Simulation summary

r2SCAN+rVV10 predicts that ordered InAs0.75P0.25 (Pmm2, no. 25) has a density of 5.41 g/cm³, an energy above the convex hull of competing phases of 2 meV per atom and a cohesive energy of the solid of 3.27 eV per atom.
r²SCAN gives Sc5CN4 (I4/m, no. 87) an average volume per atom of 12 Å^3/atom.
r2SCAN+rVV10 gives ordered MgTe0.5Se0.5 (R3m, no. 160) an average volume per atom of 30 Å^3/atom.
r²SCAN gives LiPaPd6 (P4/mmm, no. 123) a net magnetic moment μ of 0.0 Bohr magnetons per atom.
r2SCAN+rVV10, with independent particles predicts that zinc-blende gallium bismide (gap: HSE06) has a thickness giving an optical density (OD) of 3 at a wavelength of 193 nm of 55 nm, a Re(ñ) of the film at 193 nm of 0.73 and an extinction coefficient κ of the film at a wavelength of 193 nm of 2.10.
Measurements on LiInSe2 (Pna21) find a thermal conductivity of 4.9 W/(m K) (295 K). r²SCAN gives LISe (LiInSe2) (Pna21, no. 33) a κL along a at 300 K (BTE, r2SCAN) of 5.04 W/(m·K), a b-axis lattice thermal conductivity at 300 K from the Boltzmann transport equation with r2SCAN of 4.92 W/(m·K), a lattice contribution to the c-axis thermal conductivity at 300 K from Boltzmann transport theory at the r2SCAN level of 6.19 W/(m·K), a Λ50 at 300 K (phonon BTE, r2SCAN) of 103.3 nm, a directionally averaged lattice thermal conductivity κl at 300 K for a monoisotopic composition (Peierls–Boltzmann equation, r2SCAN) of 5.50 W/(m·K) and a proportion of heat-carrying phonon scattering due to four-phonon interactions in an r2SCAN BTE calculation at 300 K of 16.0 %.
HSE predicts that Ag2TeS3 (Cc) has a calculated smallest valence-to-conduction band separation at the same k-point of 1.97 eV.
r²SCAN predicts that Hf3MoZn2 (P-3m1, no. 164) has a ρ(300 K) of 51 micro-ohm cm.
Ziman's formula (on r2SCAN's electron-phonon coupling, with PBEsol's spin-orbit correction) predicts that Ta3B2 (P4/mbm, no. 127) has a temperature coefficient of the phonon-limited resistivity at 300 K (r2SCAN, with any spin-orbit correction) of 0.418 % per K.
r²SCAN predicts that the (20-1) surface of MnPt2Se6 (C2/m) has a γ_surf of 0.2 J/m^2.
r²SCAN gives chalcopyrite NaPN2 (I-42d) a κL along a at 300 K (BTE, r2SCAN) of 18.18 W/(m·K), a b-axis lattice thermal conductivity at 300 K from the Boltzmann transport equation with r2SCAN of 18.18 W/(m·K), a lattice contribution to the c-axis thermal conductivity at 300 K from Boltzmann transport theory at the r2SCAN level of 16.66 W/(m·K), a Λ50 at 300 K (phonon BTE, r2SCAN) of 67.4 nm, a directionally averaged lattice thermal conductivity κl at 300 K for a monoisotopic composition (Peierls–Boltzmann equation, r2SCAN) of 17.68 W/(m·K) and a proportion of heat-carrying phonon scattering due to four-phonon interactions in an r2SCAN BTE calculation at 300 K of 8.3 %.
r²SCAN predicts that calcium digermanide (CaGe2) (P-3m1, no. 164) has a formation energy of -0.5 eV per atom.
r2SCAN+U predicts that Gd2WO6 (P212121, no. 19) has a K0 of 142 GPa.
r2SCAN0 gives Dy3GaO6 (Cmc21, no. 36) a high-frequency dielectric constant of 3.56, a wavenumber of the lowest optical phonon at the Γ point of 77 cm⁻¹ and a maximum phonon frequency ω_max at Γ (with NAC) of 715 cm⁻¹.
When Ta2O5 (phase not stated) is measured, the shear modulus is 58 GPa (effective C44 of textured sputtered film, surface acoustic waves) and the Young's modulus is 117 GPa (solid (dense) thin film). r²SCAN gives B-tantalum(V) oxide (C2/c, no. 15) a modulus of rigidity of 78 GPa and a Young's modulus of 197 GPa.
r2SCAN+rVV10 predicts that a (111)-oriented Cs2TeS2 surface (Cmc21, no. 36) has a γ_surf of 0.3 J/m^2.
r²SCAN predicts that NaLuTi2O6 (Pmn21, no. 31) has a K0 of 179 GPa.
HSE predicts that Ca7Sn3O2 (Cmmm, no. 65) has an average volume per atom of 24 Å^3/atom.
r²SCAN predicts that Ca3CdS4 (P-43m, no. 215) has a density of 2.53 g/cm³, an energy above the convex hull of competing phases of 259 meV per atom and a cohesive energy of the solid of 4.18 eV per atom.
r2SCAN+rVV10 predicts that Sb2SeCl (R-3m) has a density of 4.96 g/cm³, an energy above the convex hull of competing phases of 59 meV per atom, a cohesive energy of the solid of 2.84 eV per atom and a density of states at the Fermi level of 0.04 per eV per atom.
r²SCAN predicts that Ca5Ge2Sb (I4/mcm) has an average volume per atom of 28 Å^3/atom.
r²SCAN gives a (01-11)-oriented BaSn2 surface (P-3m1, no. 164) a work function φ of 3.7 eV.
r2SCAN+D4 predicts that Au2Sb3 (P63/mmc) has a modulus of rigidity of 26 GPa and a Young's modulus of 72 GPa.
derived from AMSET without the carriers' screening of phonons (r2SCAN's bands fitted to HSE06's, with spin-orbit coupling), and from the phonons' Boltzmann equation (r2SCAN+rVV10) predicts that ZnSc2Se4 (Fd-3m) has a peak n-type ZT at 600 K with the lattice thermal conductivity scaled from 300 K of 0.067.
a photodiode's simulation (drift-diffusion, with HSE06's gap and AMSET on r2SCAN's bands) gives Sr2MgUO6 (P21/c, no. 14) a QE at 193 nm of 100 %.
r2SCAN+rVV10 gives a (11-20)-oriented LiSr4In3 surface (R-3m, no. 166) a work function φ of 3.1 eV.
r²SCAN gives Ta2Rh3Ge (P63/mmc, no. 194) (remark: the magnetic order is undecided) a net magnetic moment μ of 0.0 Bohr magnetons per atom.
a model fitted to full electron-phonon transport (PBEsol, on bands fitted to HSE06's, with spin-orbit coupling) gives rock-salt baria (Fm-3m, no. 225) a peak directionally averaged thermoelectric power factor for holes, predicted by a model fit to full matrix elements of 6.4 μW/(cm K²).
HSE gives Fe-langasite Sr3Fe3TaSi2O14 (remark: the magnetic order is undecided) a largest atomic magnetic moment of 3.85 μ_B, a magnetization of 0.19 T and an energy of the lowest non-ferromagnetic order relative to the ferromagnetic state of -18 meV per magnetic atom.
PBE0 gives Ba3La4O9 (R3, no. 146) an average volume per atom of 20 Å^3/atom.
r²SCAN gives La4Sn2Sb (I-42d) (remark: the magnetic order is undecided) a net magnetic moment μ of 0.1 Bohr magnetons per atom.
r2SCAN+rVV10 gives LaZn3As3 (Pnma) a K0 of 73 GPa.